Crystal & Space group & Case & Functional & Remark & Highest-frequency Γ mode without LO–TO splitting [1/cm] & experiment \\
\hline
Ta$_2$Ba$_3$O$_8$ & R$\bar{3}$m, no. 166 & - & DFT-r2SCAN & without LO-TO splitting & 879 & - \\
B$_7$NP$_6$ & I$\bar{4}$m2, no. 119 & - & DFT-HSE06 & without LO-TO splitting & 905 & - \\
AlIn$_3$NSb$_3$ & Amm2, no. 38 & shear strain of +1.5% between the [010] and [001] directions & DFT-r2SCAN & without LO-TO splitting & 448 & - \\
Cs$_2$GeCl$_2$I$_2$ & I4/mmm, no. 139 & - & DFT-r2SCAN & without LO-TO splitting & 140 & - \\
Cd4MgSe4Te & Imm2 & - & DFT-HSE06 & without LO-TO splitting & 293 & - \\
Hg$_2$Cd$_3$Se$_2$Te$_3$ & R3m, no. 160 & - & PET-OMAD-S (machine-learned potential) & without LO-TO splitting & 185 & - \\
SnAg$_2$Cu & I4/mmm, no. 139 & - & DFT-HSE06 & without LO-TO splitting & 149 & - \\
stannite Cu2CdSnS4 & I-42m & -1.2% uniaxial strain along [001] & DFT-r2SCAN & without LO-TO splitting & 347 & - \\
Ga$_2$InSb$_3$ & Pmm2, no. 25 & - & DFT-r2SCAN & without LO-TO splitting & 217 & - \\
ScLuLa$_2$O$_6$ & P2$_1$/c, no. 14 & - & DFT-r2SCAN & without LO-TO splitting & 649 & - \\
GaB$_2$P$_3$ & P3m1, no. 156 & - & DFT-PBEsol & without LO-TO splitting & 752 & - \\
GaInB$_2$N$_4$ & Amm2, no. 38 & +3.6% strain applied along the [010] axis & r²SCAN+D3(BJ)-ATM & without LO-TO splitting & 934 & - \\
ZnNiLa$_2$ & Fm$\bar{3}$m, no. 225 & - & DFT-PBEsol & without LO-TO splitting & 137 & - \\
ZnBeTe$_2$ & Pmn2$_1$, no. 31 & -1.2% strain applied along the [001] axis & DFT-r2SCAN & without LO-TO splitting & 480 & - \\
Hf2TiCoV4Ge4 & Amm2 & at 15 GPa & DFT-PBEsol & without LO-TO splitting & 384 & - \\
Sn$_2$HfGeO$_8$ & Cmm2, no. 35 & - & DFT-PBEsol & without LO-TO splitting & 770 & - \\
PtCuF$_6$ & R$\bar{3}$, no. 148 & - & SevenNet-0 (machine-learned potential) & without LO-TO splitting & 516 & - \\
Al$_2$CuAgSe$_4$ & I$\bar{4}$2m, no. 121 & - & BEEF-vdW & without LO-TO splitting & 372 & - \\
FeB-type HfSi & Pnma & +1% biaxial strain in the (100) plane & DFT-r2SCAN & without LO-TO splitting & 397 & - \\
Y3AuCu2 & P4/mmm & - & DFT-PBEsol & without LO-TO splitting & 166 & - \\
sulfur(IV) oxide & P1, no. 1 & 0.5 GPa & HSE06+D3 & without LO-TO splitting & 1346 & SO2 (Aea2) at ambient pressure: highest zone-centre phonon = 1322 cm⁻¹ (infrared absorption) \\
AuCuPdTi & I$\bar{4}$m2, no. 119 & - & SevenNet-0 (machine-learned potential) & without LO-TO splitting & 180 & - \\
CuSrCl$_4$ & I4/mcm, no. 140 & - & DFT-HSE06 & not the ground state; without LO-TO splitting & 287 & - \\
InAl3As2Sb2 & R3m & +3% biaxial strain in the (0001) plane, other dimensions held & PET-OMAD-S (machine-learned potential) & without LO-TO splitting & 335 & - \\